We ran r2SCAN meta-GGA on InPd₅Sb (P4/mmm) and found that its lattice parameter a is 4.077 angstrom, its unit cell dimension c is 7.302 angstrom, its density is 10.52 g cm⁻³ and its ⟨d_NN⟩ is 2.698 angstrom.
When GaIn₆As₆Sb (R3m) (+2.4% biaxial strain in the (0001) plane) is calculated with BEEF-vdW, the V/N is 31 Å³ per atom.
We ran RS-DDH on Pb₂SrTe₂Se (Immm) and found that its calculated lowest direct bandgap is 1.613 eV.
We ran LDA+SOC on AlLi₂ (Cmcm) and found that its electronic DOS in a window of about ±0.2 eV centered on the Fermi energy is 0.380 states/eV per atom.
We ran r2SCAN+rVV10 on Zr2HfS2Se4 (P3m1) (-0.75% biaxial strain in the (0001) plane) and found that its median of the optical transition energies is 3.390 eV, its strain-induced change in total energy is 1.412 meV atom⁻¹ and its average in-plane stress (tensile positive) is -1.174 GPa.
When NiCoFe₅ (Cm) is calculated with PET-OMat-S (machine-learned potential), the V/N is 12 Å³ per atom.
We ran mBJ on theta-aluminum(III) oxide (+2.25% shear strain between [100] and [010]) and found that its m_h* (harmonic average over directions) is 4.103 m_e.
We ran rev-vdW-DF2 on 1T-moly disulfide and found that its V/N is 18 Å³ per atom. Experiment gives MoS2 (R3m) a volume of 17.73 Å³/atom (diffraction).
We ran HSE06 hybrid DFT on USn (Pm-3m) and found that its electronic DOS in a window of about ±0.2 eV centered on the Fermi energy is 0.816 states/eV per atom, its spin polarisation of the electronic states near the Fermi level is 49.45 % and its maximum site-projected spin moment is 2.807 μ_B.
When NbWZrC₃ (P3m1) is calculated with MS2, the V/N is 11 Å³ per atom.
When Au₆CsFrSe₄ (C2/m) (+0.8% biaxial strain in the (010) plane) is calculated with DFT (PBEsol), the V/N is 30 Å³ per atom.
When CCl3F3Si (C2/m) (at 3 GPa) is calculated with HSE12, the calculated band-gap energy is 8.2 eV.
We ran SevenNet-l3i5 (machine-learned potential) on CoCr₈ (I4/mmm) (-1.2% uniaxial strain along [100]) and found that its strain-induced change in total energy is 0.687 meV atom⁻¹ and its σ (uniaxial, tension positive) is -1.612 GPa.
When Ga₄Ni₄Ru₃FeMn₄ (P4̄3m) (+1.5% uniaxial strain along [111]) is calculated with r2SCAN meta-GGA, the lattice parameter a is 5.863 angstrom, the density is 9.004 g cm⁻³, the ⟨d_NN⟩ is 2.507 angstrom, the minimum first-shell distance around Ni is 2.507 angstrom, the maximum first-shell Ni–neighbour separation r_max is 2.933 angstrom and the mean strain normal to the load axis is -0.333 %.
When Sc₂PSe (Pmmn) (+1.5% biaxial strain in the (001) plane, other dimensions held) is calculated with HSE12, the electronic DOS in a window of about ±0.2 eV centered on the Fermi energy is 0.248 states/eV per atom, the strain-induced change in total energy is 6.475 meV atom⁻¹ and the average in-plane stress (tensile positive) is 3.420 GPa.
When PbPd₅P (P4/mmm) is calculated with vdW-DF3-opt2, the electronic DOS in a window of about ±0.2 eV centered on the Fermi energy is 0.412 states/eV per atom.
We ran PET-OMat-S (machine-learned potential) on Al₇N₂P₂Sb₃ (R3m) and found that its lowest Γ-point phonon frequency excluding acoustic modes (imaginary reported as negative) is 20.99 cm⁻¹.
We ran r2SCAN meta-GGA on Al₃Zr₂Hf₂ (P6/mmm) (+1% biaxial strain in the (0001) plane) and found that its lattice parameter a is 5.432 angstrom, its unit cell dimension c is 5.389 angstrom, its density is 7.480 g cm⁻³, its ⟨d_NN⟩ is 2.801 angstrom, its minimum first-shell distance around Al is 2.716 angstrom and its maximum first-shell Al–neighbour separation r_max is 3.117 angstrom.
We ran PET-OMAD-S+D3(BJ) (machine-learned potential) on Zn₅Cd₃Te₈ (R3m) (at 4.5 GPa) and found that its V/N is 27 Å³ per atom.
We ran HSE06 hybrid DFT on wurtz-kesterite CZSiS (-1.5% biaxial strain in the (001) plane) and found that its maximum first-shell S–neighbour separation r_max is 2.375 angstrom and its (001) out-of-plane strain is 1.268 %.
We ran DFT (PBEsol) on Al₆NiIrCu₄ (P4mm) (on the lattice of Ru4IrNiAl6) and found that its electronic DOS in a window of about ±0.4 eV centered on the Fermi energy is 0.268 states/eV per atom.
We ran r2SCAN+D3(BJ) on NbTaO₄ (R3m) and found that its electronic DOS in a window of about ±0.2 eV centered on the Fermi energy is 0.885 states/eV per atom.
When Ta4ReS10 (Cm) is calculated with rVV10, the heat of formation is -1.1 eV/atom.
We ran PBEsol+DMFT on CuMg₇O₈ (R3̄m) (at 15 GPa) and found that its max. long-lived d moment (PM state) is 0.918 μ_B and its largest instantaneous d-shell magnetic moment is 0.958 μ_B.
We ran MACE-MPA-0 (machine-learned potential) on Co₇Ge (Pmm2) (remark: without LO-TO splitting) and found that its highest Γ-point phonon frequency is 250 cm⁻¹.
We ran r2SCAN meta-GGA on Cu₂RbKC₄ (P4/mmm) and found that its heat of formation is 0.2 eV/atom.
We ran mBEEF on TaFeCa₂O₆ (P4/mmm) and found that its electronic DOS in a window of about ±0.2 eV centered on the Fermi energy is 0.125 states/eV per atom and its spin polarisation of the electronic states near the Fermi level is -64.16 %.
We ran rMS-RPBEl on GaIn₃PAs₃ (P3m1) (+1.5% biaxial strain in the (0001) plane) and found that its strain-induced change in total energy is 4.619 meV atom⁻¹ and its average in-plane stress (tensile positive) is 1.743 GPa.
When C₆H₁₆Cu₂N₂O₁₂ (P1̄) (at 0.5 GPa) is calculated with r2SCAN+D3(BJ), the length of lattice vector b is 7.201 angstrom, the density is 2.202 g cm⁻³, the ⟨d_NN⟩ is 1.137 angstrom, the minimum first-shell distance around O is 0.975 angstrom, the maximum first-shell O–neighbour separation r_max is 1.282 angstrom and the relative volume variation is -3.047 %.
We ran PET-OMat-S (machine-learned potential) on Fe₂RuSr₃O₉ (P3̄m1) (-1% biaxial strain in the (11-20) plane) and found that its strain-induced change in total energy is 1.943 meV atom⁻¹ and its average in-plane stress (tensile positive) is -2.566 GPa.
We ran HISS on neptunium diselenide (NpSe₂) (P4/nmm) and found that its maximum site-projected spin moment is 3.736 μ_B.
When MoU₂ (I4/mmm) is calculated with r2SCAN meta-GGA, the calculated band-gap energy is 0.0 eV.